Simulation summary

When LuO2 (space group C2/m) is calculated with DFT (r2SCAN), the volume is 12.1 Å³ per atom. We ran r²SCAN+D3(BJ) on orthorhombic AgCoCl<sub>3</sub> (space group No. 36) (remark: not the ground state) and found that its volume is 23.5 Å³ per atom. When tetragonal Ca<sub>2</sub>OPo (space group No. 129) is calculated with DFT-PBEsol, the volume is 23.3 Å³ per atom. When tetragonal Ag<sub>2</sub>LiPO<sub>4</sub> (space group No. 82) is calculated with MACE-MPA-0 (machine-learned potential), the volume is 13.0 Å³ per atom. When Ag2Al3 (space group R-3m) is calculated with DFT (r2SCAN), the volume is 16.4 Å³ per atom. When alpha-TiCl<sub>3</sub> (space group No. 148) is calculated with r²SCAN+D3(BJ) (remark: doubtful: the run may have ended in a false, metastable or unconverged electronic or spin state), the volume is 22.4 Å³ per atom. Measurements on it find a volume of 24.04 Å³/atom (diffraction). We ran DFT-PBEsol on orthorhombic Na<sub>3</sub>Sr<sub>2</sub>CaSb<sub>2</sub>Bi (space group No. 38) and found that its volume is 30.5 Å³ per atom. When orthorhombic Ta<sub>4</sub>ReMo<sub>2</sub>Ir (space group No. 47) is calculated with hybrid DFT (HSE06), the volume is 16.3 Å³ per atom. When monoclinic GaAl<sub>3</sub>As<sub>2</sub>Sb<sub>2</sub> (space group No. 6) is calculated with DFT-PBEsol, the volume is 25.8 Å³ per atom. When ErGa (space group Cmcm) is calculated with DFT (r2SCAN), the volume is 23.2 Å³ per atom. We ran DFT (r2SCAN) on trigonal Ca<sub>3</sub>Zn<sub>2</sub>Ga (space group No. 164) and found that its volume is 24.4 Å³ per atom. When La3Cr2N6 (space group I4/mmm) is calculated with DFT (r2SCAN) (remark: doubtful), the volume is 13.5 Å³ per atom.